DFT results

LaIr2Ge2 (lanthanum iridium germanide) (P4/nmm), (1 0 0) slab, d_slab = 6.4 Å by optB88-vdW -> calculated band gap 0.00 eV [experiment: bulk LaIr2Ge2 (P4/nmm): band gap 0 eV (a metal, no gap)]